Computed values

formula	space group	system	method	remark	result	experimental value
Cu4MgP2	P42/mnm, No. 136	-	r2SCAN	without LO-TO splitting	ω_max(Γ) 368 cm⁻¹	-
PdCu3N	Pm-3m	-	LDA	-	electronic DOS in a window of about ±0.2 eV centered on the Fermi energy 0.088 states/eV per atom	-
Zr5Ir	Cmmm	on the lattice of Nb5Ir	PET-OMat-S (machine-learned potential)	-	lowest optical-branch frequency at the BZ center (negative for an imaginary mode) 121.0 cm⁻¹	-
GaAlSe3	Cc	on the lattice of GaAlS3	HSE06	-	calculated band gap 2.28 eV	-
β-Ga2Se3	Cc, No. 9	-	r2SCAN	-	volume 25.2 Å³/atom	volume = 24.56 Å³/atom (diffraction)
CaO	-	-0.8% biaxial strain in the (111) plane	N12	-	lowest optical-branch frequency at the BZ center (negative for an imaginary mode) 274.8 cm⁻¹; orientationally averaged electronic relative permittivity εr,∞ 3.697; directionally averaged long-wavelength refractive index 1.923; optical birefringence (extraordinary minus ordinary) 0.006	unstrained CaO (lime, cubic, Fm-3m): refractive index = 1.84 (at 589 nm); unstrained CaO (rock salt, Fm-3m): electronic permittivity = 3.4
TiVN	P4/nmm	-	PBEsol	-	E_f -1.33 eV per atom	-
ilmenite NiO3Ti	-	-	rigid-ion Morse (force field)	not the ground state	volume 10.4 Å³/atom	volume = 10.08 Å³/atom (diffraction)
VHfTaC3	Imm2	-	r2SCAN	-	lattice parameter a 3.134 Å; lattice constant b 4.450 Å; lattice parameter c 9.364 Å; ρ_calc 11.35 g cm⁻³; mean nearest-neighbour distance 2.187 Å	-
As2GaIn3N2	Cm, No. 8	-1% biaxial strain in the (010) plane	PBEsol	-	lowest optical-branch frequency at the BZ center (negative for an imaginary mode) 41.11 cm⁻¹	-
SbB3O6	C2	-	mTASK	-	calculated smallest direct gap 6.049 eV	-
YSc3Hf4Ag4	Cm	-	HSEsol	-	calculated band gap 0.00 eV	-
O8P2SrZr	C2/m, No. 12	-	r²SCAN+D3(BJ)	without LO-TO splitting	ω_max(Γ) 1209 cm⁻¹	-
Sr2CdO3	P-3m1	-	r2SCAN	-	elastic stiffness constant C33 171.7 GPa; elastic stiffness constant C44 50.34 GPa; Poisson's ratio from the Hill-averaged bulk and shear moduli 0.309; longitudinal acoustic velocity (polycrystalline average) 5.369 km/s; polycrystalline transverse sound velocity 2.825 km/s; elastic Debye temperature θD 375.6 K	-
HgP2	P63/mmc, No. 194	-	rVV10	-	volume 23.8 Å³/atom	-
Mo5Ta	Cmmm, No. 65	+2% biaxial strain in the (001) plane	AM05	-	electronic DOS in a window of about ±0.2 eV centered on the Fermi energy 0.520 states/eV per atom	-
Sr2Ag8ZnHg	P-6m2	-	PBEsol	-	lattice parameter a 5.692 Å; lattice parameter c 8.969 Å; ρ_calc 8.606 g cm⁻³; mean nearest-neighbour distance 2.838 Å	-
Br2CuF2K2	C2/m, No. 12	-	PBEsol+SOC	-	largest local magnetic moment (spin contribution) 0.592 μ_B; largest single-atom μ_orb (magnitude) 0.102 μ_B	-
AgCdCuS3SeSn	P1, No. 1	+1.5% biaxial strain in the (010) plane	HISS	-	calculated smallest direct gap 1.630 eV; energy relative to the unstrained structure 2.547 meV atom⁻¹; direction-averaged in-plane stress σip (positive for tension) 1.153 GPa	-
C3TiZr2	I4/mmm, No. 139	-	WC	-	electronic DOS in a window of about ±0.2 eV centered on the Fermi energy 0.138 states/eV per atom	-
CaLi2P2Sr	P-3m1, No. 164	-	HSE06	-	calculated band gap 1.90 eV	-
Ba2O6PbTi	Fm-3m, No. 225	-	PBEsol	-	E_f -2.49 eV per atom	-
B2LuO6Sc	R-3, No. 148	on the lattice of LuAlB2O6	r2SCAN	-	lowest optical-branch frequency at the BZ center (negative for an imaginary mode) 41.63 cm⁻¹; orientationally averaged electronic relative permittivity εr,∞ 3.515; directionally averaged long-wavelength refractive index 1.875; optical birefringence (extraordinary minus ordinary) -0.077	-
AgLiO4Rb2Th	Cm, No. 8	-	PBEsol	-	compression modulus 51 GPa	-
Zr3S2Se4	P-3m1	+1% biaxial strain in the (0001) plane	r²SCAN+rVV10	-	volume 25.1 Å³/atom	-
BaMo2O4	I41/amd	on the lattice of CaMo2O4	PBEsol	-	largest local magnetic moment (spin contribution) 0.840 μ_B	-
Au2Sn2Sr	P21/m, No. 11	-	LDA	-	electronic DOS in a window of about ±0.2 eV centered on the Fermi energy 0.444 states/eV per atom	-
S6TiZr	Pm, No. 6	-	HSE06+D3(BJ)	-	calculated band gap 1.44 eV	-
Al3In2P4Sb	P1, No. 1	-	PET-MAD-S 1.6 (machine-learned potential)	-	E_f -0.48 eV per atom	-
AlBN2	P-4m2, No. 115	+0.75% biaxial strain in the (110) plane	PET-MAD-S 1.6 (machine-learned potential)	without LO-TO splitting	ω_max(Γ) 952 cm⁻¹	-
LiMgBO3	P-1	-	DD-r²SCANH	-	calculated band gap 9.03 eV	-
Al2Co3Ta	P4/mmm, No. 123	-	TM	-	volume 12.1 Å³/atom	-